Formula  Space group  Case  Method  Calculated band gap [eV]  expt.
Bi2TeSe2  Cm  -  HSE06+D3(BJ)  0.60  Bi2TeSe2 (alloy, R-3m): band gap 0.25 eV (ARPES at 10-80 K)
CoPt5  P4/mmm  -  HSE06 hybrid DFT  0.00  -
gudmundite (FeSbS)  -  -  HSE06 hybrid DFT  1.38  -
TiVO4  Pmma  (100) surface, 5.7 Å film  r2SCAN+D3(BJ)-ATM  0.00  -